When trigonal Bi₅SbSe₆ in P3m1 (+6.75% shear strain between [1-100] and [0001]) is calculated with PBE+D3(BJ), the average nearest-neighbor distance ⟨dNN⟩ is 2.889 Å, the shortest Se–X distance (X in the first shell) is 2.786 Å and the maximum first-shell bond length around selenium is 3.105 Å.
When a nanosheet of W₂SSe₃ (+1% uniaxial strain in its plane, at right angles to a shortest lattice vector) is calculated with HSE06@PBE, the calculated VBM–CBM gap is 2.0 eV.
When orthorhombic FeB₂ in Pnma (+2% biaxial strain in the (010) plane) is calculated with DFT (r2SCAN), the maximum first-shell bond length around boron is 2.262 Å and the perpendicular strain ε⊥ along the (010) normal is -0.791 %.
In experiments on GaSb (F-43m), the highest zone-centre phonon is 226 cm⁻¹ (by Raman scattering, on a bulk sample). When zinc-blende GaSb in F-43m (+1% biaxial strain in the (001) plane) is calculated with DFT (PBE) (remark: without LO-TO splitting), the highest-frequency Γ mode without LO–TO splitting is 211 cm⁻¹.
We ran DFT (PBEsol) on tetragonal Li₄Cl₃Br in P4/mmm and found that its CBM effective mass is 0.42 m_0.
Measurements on unstrained CaF2 (fluorite, Fm-3m) find a highest zone-centre phonon of 323 cm⁻¹ (single crystal, 300 K, Raman spectroscopy). We ran DFT (r2SCAN) on cubic CaF₂ in Fm3̄m (+1.5% uniaxial strain along [110]) (remark: without LO-TO splitting) and found that its highest-frequency Γ mode without LO–TO splitting is 329 cm⁻¹.
When monoclinic HfZr₃O₈ in C2/m is calculated with DFT (PBE), the mean bond length between the Zr site and its 6 nearest neighbours is 2.117 Å.
We ran DFT (LDA) on monoclinic Lu₂TaNbO₈ in P2 (remark: doubtful: it includes the strain energy of another functional's geometry) and found that its E_form is -3.6 eV atom⁻¹.
When KLaHf2Se6 in P4/mmm (on the lattice of KLaRu2Se6) is calculated with DFT (PBE) (remark: doubtful), the DOS within ~0.2 eV of EF is 0.049 states/eV per atom.
We ran DFT (PBE) on orthorhombic RhPtO₄ in Pmmm (+2.4% biaxial strain in the (001) plane) and found that its lattice parameter along the a axis is 3.243 Å, its lattice constant b is 6.599 Å, its lattice parameter c is 6.373 Å, its D_calc is 8.813 g/cm^3, its average nearest-neighbor distance ⟨dNN⟩ is 2.005 Å and its shortest Rh–X distance (X in the first shell) is 1.969 Å.
When orthorhombic ZrRuSi₂ in Pmc2₁ is calculated with PW91, the DOS within ~0.2 eV of EF is 0.472 states/eV per atom.
We ran GFN1-xTB (tight binding) on TaWMo2Se8 in Cm (+2.25% uniaxial strain along [001], other dimensions held) and found that its calculated VBM–CBM gap is 0.0 eV.
We ran hybrid DFT (HSE06) on orthorhombic Ti₂N₂O in Cmc2₁ and found that its calculated VBM–CBM gap is 3.2 eV.
We ran DFT (PBEsol) on rhombohedral Li₂NbBiO₆ in R3 (R3 order with 60% unlike pairs) and found that its atomic volume is 12 Å^3/atom.
We ran DFT (PBEsol) on rhombohedral Zn₂Ni₃O₅ in R3̄m (spins alternating (11-20) planes) (remark: doubtful: the cell isn't fully relaxed) and found that its highest spin magnetic moment among all atomic sites is 1.452 μ_B.
We ran DFT (r2SCAN) on CSn2N4 in Pm (remark: doubtful: the gap is so narrow that the bands may be inverted) and found that its mh* (harmonic average over directions) is 1.126 m_0.
In experiments on unstrained PbTe (rocksalt, Fm-3m), the smallest direct gap is 0.32 eV (300 K, direct). When rock-salt PbTe in Fm3̄m (+1.2% uniaxial strain along [001]) is calculated with DFT (r2SCAN), the calculated minimum direct band gap is 1.102 eV.
We ran DFT (PBE) on orthorhombic WTiO₄ in Cmmm and found that its lowest optical-branch frequency at the BZ center (negative for an imaginary mode) is 138.3 cm⁻¹.
When trigonal NbSnSSe₃ in P3m1 is calculated with rev-vdW-DF2, the D_calc is 5.874 g/cm^3, the average nearest-neighbor distance ⟨dNN⟩ is 2.646 Å, the lattice parameter along the a axis is 3.573 Å, the lattice parameter c is 12.29 Å and the mean bond length between the Sn site and its 6 nearest neighbours is 2.681 Å.
When TiSi in Cmmm is calculated with DFT (PBE), the lowest optical-branch frequency at the BZ center (negative for an imaginary mode) is 123.7 cm⁻¹.
When HfPtSi in F-43m is calculated with revPBE, the CBM effective mass is 1.06 m_0.
We ran PBE0@PBE on tetragonal TaSbO₅ in I4mm and found that its calculated minimum direct band gap is 4.437 eV.
We ran DFT (PBEsol) on Cs2PbGeO4 in C2 and found that its CBM effective mass is 1.24 m_0.
In experiments on BeSe (F-43m), the bulk modulus is 92.2 GPa. We ran MACE-MPA-0 (machine-learned potential) on wurtzite BeSe and found that its bulk modulus B is 85 GPa.